Q: What does PET-OMAD-S (machine-learned potential) give for NbZr$_{3}$O$_{8}$ in I4/mmm (under 3 GPa)?
A: The volume is 10.5 Å³ per atom.

Task: estimate the SevenNet-l3i5 (machine-learned potential) result for Fe$_{3}$Co$_{10}$Pd in P3m1.
Answer: bulk modulus 149 GPa

Experimentally, unstrained Ni1.5Mn1.5Sn (alloy, Fm-3m) has a saturation moment per atom of 1 μB (3 K, SQUID M(H) extrapolated from 7 T to zero field).
Task: estimate the GGA-PBE result for Mn3Ni3Sn2 in Pm (+1.2% uniaxial strain along [100]).
Answer: magnetic moment 0.56 μB per atom

Q: What does GGA-PBEsol give for SnTiO$_{2}$Se in Pmm2 (under 5 GPa)?
A: The longest distance from Se to its first shell of neighbours is 2.788 Å and the change in volume is -10.55 %.

Q: What does SevenNet-0 (machine-learned potential) give for tetragonal CoCu2SiS4 in I-42m, no. 121 (+1.6% equibiaxial strain in (001), other strain components zero)?
A: The energy relative to the unstrained cell is 3.578 meV/atom and the mean in-plane stress, positive in tension is 2.046 GPa.

Task: estimate the AM05 result for ordered TaMoGe1.5Si2.5 in Amm2.
Answer: formation energy -0.45 eV per atom

Task: estimate the GGA-PBEsol result for Na3LiS4 in P3m1 (+2% biaxial strain in the (0001) plane).
Answer: volume 21.0 Å³ per atom

Task: estimate the r2SCAN+rVV10 result for ordered Ga$_{0.8}$Al$_{0.2}$As in R3m.
Answer: electron effective mass 0.05 electron masses

Task: estimate the LDA result for TiVSi4 in P2/c (-2% uniaxial strain along [100]).
Answer: volume 12.8 Å³ per atom

Q: What does PW91 give for a 2D sheet of Pb$_{3}$GeSSe$_{7}$?
A: The density of states within about 0.2 eV of the Fermi level is 0.400 states/eV per atom.

Task: estimate the PET-OMAD-S (machine-learned potential) result for ordered Sn$_{0.2}$Si$_{0.8}$C in I-4m2 ((100) biaxial strain, ε = -1.5%).
Answer: energy relative to the unstrained cell 7.834 meV/atom and mean in-plane stress, positive in tension -7.443 GPa

Experiment gives Cs2SiF6 (Fm-3m) a refractive index of 1.391 (cubic, at 589 nm).
Task: estimate the GGA-PBEsol result for Cs$_{2}$SiF$_{6}$ (cesium fluorosilicate) in Fm-3m.
Answer: lowest optical phonon at the zone centre (negative if imaginary) 61.16 cm⁻¹, mean electronic relative permittivity 2.053, long-wavelength refractive index (mean over directions) 1.433 and birefringence (extraordinary less ordinary index) 0.000

Measurements on La2O3 (P-3m1) find a band gap of 5.8 eV (hexagonal).
Task: estimate the HSE06@PBE result for A-lanthana.
Answer: theoretical band gap 5.79 eV

In the lab, MgGeO3 (Pbca) at ambient pressure shows an optical gap of 5.68 eV (polycrystal, 295 K, diffuse reflectance).
Task: estimate the rev-vdW-DF2 result for clinopyroxene MgGeO3 in C2/c (at 1.5 GPa).
Answer: theoretical band gap 2.41 eV

Q: What does PET-OMat-S (machine-learned potential) give for ZnCd$_{2}$Hg$_{3}$S$_{3}$Te$_{3}$ in Cm ((001) biaxial strain, ε = +0.5%)?
A: The energy relative to the unstrained cell is 0.360 meV/atom and the mean in-plane stress, positive in tension is 0.378 GPa.

Q: What does AM05 give for Hf4Nb in P-3m1 (at 1 GPa)?
A: The density of states within about 0.2 eV of the Fermi level is 0.894 states/eV per atom.